K2TaNbO6 (space group No. 44)
functional: HSE06
computed bandgap energy: 3.51 eV
experimental value: KTa0.5Nb0.5O3 (alloy): band gap 3.6 eV

L21 FeCo2Ga, +1.6% biaxial strain parallel to (001)
functional: r2SCAN+rVV10
total magnetic moment per atom: 1.29 μB per atom
experimental value: unstrained FeCo2Ga (Fm-3m): saturation moment per atom 1.26 μB